Calculated properties

BiSbSTe2 in R3m, -1% biaxial strain in the (0001) plane | PBE+D3(BJ) (remark: doubtful) | mean electronic relative permittivity: 32.81 | long-wavelength refractive index (mean over directions): 5.728
ordered Hg0.25Zn0.75S in Pm, under 4.5 GPa | DFT-PBEsol (remark: doubtful) | mean electronic relative permittivity: 6.798 | long-wavelength refractive index (mean over directions): 2.607
Janus SnSSe in P3m1, at 1 GPa | PBE+D3(BJ) (remark: doubtful) | mean electronic relative permittivity: 11.01
Na6S5O in P31m, under biaxial strain of -1.5% in the (0001) plane | DFT-PBE (remark: doubtful) | mean electronic relative permittivity: 3.645 | long-wavelength refractive index (mean over directions): 1.909
3C-SiC in F-43m, +1% biaxial strain in the (001) plane, other dimensions held | DFT-PBE | mean electronic relative permittivity: 7.063 | long-wavelength refractive index (mean over directions): 2.658 | birefringence (extraordinary less ordinary index): -0.009; vs measured: unstrained SiC (3C, F-43m): electronic permittivity 6.52 (index squared extrapolated to zero photon energy, refractive index extrapolation), refractive index 2.7 (300 K); unstrained SiC (6-layer polytype, P63mc): size of the birefringence 0.043 (at 589 nm, Thibault's sodium-light value)
calcium titanium trioxide in Pm-3m, keeping the SrTiO3 lattice | DFT-PBE | mean electronic relative permittivity: 6.219 | long-wavelength refractive index (mean over directions): 2.494 | birefringence (extraordinary less ordinary index): 0.000; vs measured: unstrained CaTiO3 (Pnma): electronic permittivity 6 (300 K); unstrained CaTiO3 (perovskite, Pnma): refractive index 2.34 (mean index); unstrained CaTiO3 (perovskite, orthorhombic, Pnma): size of the birefringence 0.002 (single crystal, at 589 nm)
HfSnO4 in Pmma | DFT (r2SCAN) | mean electronic relative permittivity: 2.830 | long-wavelength refractive index (mean over directions): 1.682
rocksalt strontium monosulfide | DFT-PBEsol | mean electronic relative permittivity: 4.869 | long-wavelength refractive index (mean over directions): 2.207 | birefringence (extraordinary less ordinary index): 0.000; vs measured: electronic permittivity 4.36 (rock-salt), refractive index 2.107 (B1, at 589 nm)
ordered In0.5Al0.5N in P3m1, keeping the GaAlN2 lattice | DFT-PBE (remark: doubtful) | mean electronic relative permittivity: 5.864 | long-wavelength refractive index (mean over directions): 2.421
wurtzite ZnTe in P63mc | DFT-PBE (remark: doubtful) | mean electronic relative permittivity: 8.784 | long-wavelength refractive index (mean over directions): 2.964; vs measured: ZnTe (F-43m): refractive index 2.7 (n_infinity, electronic long-wavelength limit); ZnTe (cubic, F-43m): electronic permittivity 7.3 (300 K)
Al5InSb6 in P31m, under biaxial strain of -2% in the (0001) plane | DFT (LDA) (remark: doubtful) | mean electronic relative permittivity: 12.02 | long-wavelength refractive index (mean over directions): 3.466
CaMgAsBr in Pmm2 | DFT-PBEsol (remark: doubtful: differences from other cells or methods may come from unequal k-meshes, smearings or other settings) | mean electronic relative permittivity: 5.346 | long-wavelength refractive index (mean over directions): 2.312
ordered Sn0.5Ge0.5O2 in I41/a | DFT-PBEsol (remark: doubtful) | mean electronic relative permittivity: 5.258 | long-wavelength refractive index (mean over directions): 2.293
luzonite-type InGa3P4 in P-43m | DFT-PBEsol (remark: doubtful) | mean electronic relative permittivity: 10.98 | long-wavelength refractive index (mean over directions): 3.313
YScInN3 in P3m1 | DFT (LDA) | mean electronic relative permittivity: 9.567
MgS2 in R-3m, +1.5% shear strain between [0001] and [1-100] | DFT-PBEsol (remark: doubtful) | mean electronic relative permittivity: 6.276 | long-wavelength refractive index (mean over directions): 2.505
ordered Sn0.2Si0.8C in I-4m2 | DFT-PBE (remark: doubtful) | mean electronic relative permittivity: 7.583 | long-wavelength refractive index (mean over directions): 2.754
Cd3ZnS3Se in R3m | PBEsol+U (remark: doubtful) | mean electronic relative permittivity: 6.593 | long-wavelength refractive index (mean over directions): 2.568
ordered Ga0.5Al0.5P in R3m, under biaxial strain of +2.4% in the (0001) plane | DFT-PBEsol (remark: doubtful) | mean electronic relative permittivity: 9.714
zinc-blende AlP in F-43m | DFT (LDA) | mean electronic relative permittivity: 8.321 | long-wavelength refractive index (mean over directions): 2.885 | birefringence (extraordinary less ordinary index): 0.000; vs measured: electronic permittivity 7.5 (sphalerite, derived from refractive index measurements), refractive index 3 (zincblende, 300 K)
ordered CdS0.5Se0.5 in Pmn21 | DFT-PBEsol (remark: doubtful) | mean electronic relative permittivity: 7.225 | long-wavelength refractive index (mean over directions): 2.688; vs measured: CdS0.5Se0.5 (alloy, P63mc): refractive index 2.35 (film, transmission)
ordered Sc0.5In0.5N in P4/mmm | DFT-PBEsol (remark: doubtful) | mean electronic relative permittivity: 10.49
ordered Sc0.5In0.25Al0.25N in Pmmm | DFT-PBEsol (remark: doubtful) | mean electronic relative permittivity: 10.22 | long-wavelength refractive index (mean over directions): 3.197
O2-LiCoO2 in P63mc, -2.25% biaxial strain in the (0001) plane | DFT-PBEsol (remark: doubtful) | mean electronic relative permittivity: 8.570 | long-wavelength refractive index (mean over directions): 2.928
HfPtS4 in P2/m, (100)-plane biaxial strain: +2.4%, cell clamped out of plane | PBE+D3(BJ) (remark: doubtful) | mean electronic relative permittivity: 11.66 | long-wavelength refractive index (mean over directions): 3.415
Tl2InGaSe4 in I-42m | DFT-PBE (remark: doubtful) | mean electronic relative permittivity: 9.100 | long-wavelength refractive index (mean over directions): 3.017
aluminium monoxycarbide in P-6m2 | DFT (LDA) | mean electronic relative permittivity: 5.280 | long-wavelength refractive index (mean over directions): 2.298 | lowest optical phonon at the zone centre (negative if imaginary): 311.9 cm⁻¹; vs measured: Al2CO (hexagonal, P63mc): refractive index 2.16 (at 589 nm, along c)
WN2 in Fd-3m, +1.5% uniaxial strain along [001] | DFT-PBE (remark: doubtful) | mean electronic relative permittivity: 12.19 | long-wavelength refractive index (mean over directions): 3.491
SrHfO3 in R3m | DFT-PBEsol | mean electronic relative permittivity: 4.422 | long-wavelength refractive index (mean over directions): 2.103 | birefringence (extraordinary less ordinary index): -0.001
gallium monophosphide | DFT-PBEsol | mean electronic relative permittivity: 10.61 | long-wavelength refractive index (mean over directions): 3.257 | birefringence (extraordinary less ordinary index): 0.000; vs measured: electronic permittivity 9.1 (cubic), refractive index 3.31 (typical value)
rutile TiO2 in P42/mnm, at 7.5 GPa | DFT-PBEsol | mean electronic relative permittivity: 7.920 | long-wavelength refractive index (mean over directions): 2.814; vs measured: TiO2 (P42/mnm) at ambient pressure: electronic permittivity 6.34 (average over crystal directions); TiO2 (rutile, P42/mnm) at ambient pressure: refractive index 2.7 (visible)
antiferrodistortive strontium titanium trioxide | DFT-PBE | mean electronic relative permittivity: 6.303 | long-wavelength refractive index (mean over directions): 2.510; vs measured: SrTiO3 (Pm-3m): electronic permittivity 6.2 (from n squared), refractive index 2.3977 (at 610 nm)